First-principles data

In the lab, Co0.75Mn0.25B (alloy, Pnma) shows a saturation moment per atom of 0.2646 μB (VSM).
Q: What does r²SCAN give for the manganese cobalt boride MnCo₃B₄ [#6]?
A: The maximum atomic magnetic moment μ_max is 2.19 Bohr magnetons, the μ_0M_s is 0.42 T, the abs(P(E_F)) is 64 % and the energy of the lowest non-ferromagnetic order relative to the ferromagnetic state is 12 meV per magnetic atom.

Task: estimate the r²SCAN+U result for Ca₇BeMn₈Te₈O₄₈ [#143] (remark: the magnetic order is undecided).
Answer: maximum atomic magnetic moment μ_max 2.61 Bohr magnetons, μ_0M_s 0.00 T and energy of the lowest non-ferromagnetic order relative to the ferromagnetic state -2 meV per magnetic atom

In experiments on Fe3Sn2 (R-3m), the ordered moment is 2.1 μB (single crystal, for Fe, 5 K, saturation magnetization per Fe) and the net moment is 1.18 μB/atom (roughly, at 5 K).
Task: estimate the r²SCAN result for kagome Fe3Sn2 [R-3m].
Answer: maximum atomic magnetic moment μ_max 2.64 Bohr magnetons, μ_0M_s 1.04 T, abs(P(E_F)) 23 % and energy of the lowest non-ferromagnetic order relative to the ferromagnetic state 10 meV per magnetic atom

Q: What does HSE give for the strontium lead iridium oxide Sr₉Pb₃Ir₈O₃₆ [#155] (remark: the magnetic order is undecided)?
A: The maximum atomic magnetic moment μ_max is 1.10 Bohr magnetons, the μ_0M_s is 0.00 T and the energy of the lowest non-ferromagnetic order relative to the ferromagnetic state is -70 meV per magnetic atom.

Task: estimate the r²SCAN result for Ag₆As₄O₁₃F [#8] (remark: the magnetic order is undecided).
Answer: maximum atomic magnetic moment μ_max 0.20 Bohr magnetons, μ_0M_s 0.03 T, abs(P(E_F)) 74 % and energy of the lowest non-ferromagnetic order relative to the ferromagnetic state 2 meV per magnetic atom

Q: What does r²SCAN+rVV10 give for VF₄ (vanadium(IV) fluoride) [#14]?
A: The maximum atomic magnetic moment μ_max is 0.74 Bohr magnetons, the μ_0M_s is 0.00 T and the energy of the lowest non-ferromagnetic order relative to the ferromagnetic state is -7 meV per magnetic atom.

Task: estimate the r²SCAN+rVV10 result for the copper niobium fluoride CuNb₃F₁₈ [#148] (remark: the magnetic order is undecided).
Answer: maximum atomic magnetic moment μ_max 1.25 Bohr magnetons, μ_0M_s 0.08 T and energy of the lowest non-ferromagnetic order relative to the ferromagnetic state 0.0 meV per magnetic atom

Task: estimate the r²SCAN result for Ti7TcO16 [P21/m].
Answer: maximum atomic magnetic moment μ_max 1.61 Bohr magnetons, μ_0M_s 0.00 T and energy of the lowest non-ferromagnetic order relative to the ferromagnetic state -13 meV per magnetic atom

Q: What does r²SCAN give for TaCo6Be [Fm-3m]?
A: The maximum atomic magnetic moment μ_max is 1.40 Bohr magnetons, the μ_0M_s is 0.92 T, the abs(P(E_F)) is 81 % and the energy of the lowest non-ferromagnetic order relative to the ferromagnetic state is 72 meV per magnetic atom.

Task: estimate the r²SCAN+U result for vanadium(IV) oxide(M1).
Answer: maximum atomic magnetic moment μ_max 0.82 Bohr magnetons, μ_0M_s 0.39 T and energy of the lowest non-ferromagnetic order relative to the ferromagnetic state 17 meV per magnetic atom

Q: What does r²SCAN give for GdAg₂₄InRh₆F₄₈ [#2] (remark: the magnetic order is undecided)?
A: The maximum atomic magnetic moment μ_max is 6.83 Bohr magnetons, the μ_0M_s is 0.07 T and the energy of the lowest non-ferromagnetic order relative to the ferromagnetic state is 0.0 meV per magnetic atom.

Task: estimate the r²SCAN result for the Ni-Be-Bi compound Ni₅Be₂Bi [#129] (remark: the magnetic order is undecided).
Answer: maximum atomic magnetic moment μ_max 0.25 Bohr magnetons, μ_0M_s 0.00 T, abs(P(E_F)) 0.00 % and energy of the lowest non-ferromagnetic order relative to the ferromagnetic state -1 meV per magnetic atom

Task: estimate the r²SCAN+rVV10 result for GdAg₈Hg₁₅ZnB₇Se₃₂ [#1] (remark: the magnetic order is undecided).
Answer: maximum atomic magnetic moment μ_max 6.98 Bohr magnetons, μ_0M_s 0.05 T and energy of the lowest non-ferromagnetic order relative to the ferromagnetic state 0.0 meV per magnetic atom

Q: What does HSE give for KCu₇Mn₄Ge₄Se₁₆ [#1]?
A: The maximum atomic magnetic moment μ_max is 4.43 Bohr magnetons and the μ_0M_s is 0.00 T.

Task: estimate the r²SCAN result for CoB2 [P21/m].
Answer: maximum atomic magnetic moment μ_max 0.42 Bohr magnetons, μ_0M_s 0.00 T, abs(P(E_F)) 0.00 % and energy of the lowest non-ferromagnetic order relative to the ferromagnetic state -14 meV per magnetic atom

Task: estimate the r²SCAN+D4 result for Nb₂Sb₃S₄ [#2] (remark: the magnetic order is undecided).
Answer: maximum atomic magnetic moment μ_max 0.36 Bohr magnetons, μ_0M_s 0.00 T, abs(P(E_F)) 0.00 % and energy of the lowest non-ferromagnetic order relative to the ferromagnetic state -4 meV per magnetic atom

Q: What does HSE give for CuMg2O3 [C2/m]?
A: The maximum atomic magnetic moment μ_max is 0.73 Bohr magnetons, the μ_0M_s is 0.00 T and the energy of the lowest non-ferromagnetic order relative to the ferromagnetic state is -52 meV per magnetic atom.

Task: estimate the r²SCAN result for the iron cobalt germanide Fe₅CoGe₆ [#10].
Answer: maximum atomic magnetic moment μ_max 2.39 Bohr magnetons, μ_0M_s 0.00 T, abs(P(E_F)) 0.00 % and energy of the lowest non-ferromagnetic order relative to the ferromagnetic state -29 meV per magnetic atom

Q: What does r²SCAN give for the manganese titanium oxide MnTiO₄ [#65]?
A: The maximum atomic magnetic moment μ_max is 2.49 Bohr magnetons, the μ_0M_s is 0.00 T and the energy of the lowest non-ferromagnetic order relative to the ferromagnetic state is -11 meV per magnetic atom.

Task: estimate the GGA-PBEsol result for Nb2WRe5N12 [P321].
Answer: maximum atomic magnetic moment μ_max 0.56 Bohr magnetons, μ_0M_s 0.15 T, abs(P(E_F)) 87 % and energy of the lowest non-ferromagnetic order relative to the ferromagnetic state 6 meV per magnetic atom

Task: estimate the r²SCAN result for SmYGe2 [Cmcm] (remark: 4f moments left out; the magnetic order is undecided).
Answer: maximum atomic magnetic moment μ_max 0.03 Bohr magnetons, μ_0M_s 0.02 T and abs(P(E_F)) 11 %

Task: estimate the r²SCAN+U result for the barium copper scandium oxide Ba₄Cu₃ScO₉ [#223].
Answer: maximum atomic magnetic moment μ_max 0.31 Bohr magnetons, μ_0M_s 0.01 T, abs(P(E_F)) 3 % and energy of the lowest non-ferromagnetic order relative to the ferromagnetic state -7 meV per magnetic atom

Task: estimate the r²SCAN result for the manganese titanium oxide MnTi₃O₇ [#2].
Answer: maximum atomic magnetic moment μ_max 3.89 Bohr magnetons, μ_0M_s 0.00 T and energy of the lowest non-ferromagnetic order relative to the ferromagnetic state -11 meV per magnetic atom

Task: estimate the r²SCANh result for Ag₈Cu₇Al₁₆RhS₃₂ [#111].
Answer: maximum atomic magnetic moment μ_max 1.26 Bohr magnetons and μ_0M_s 0.02 T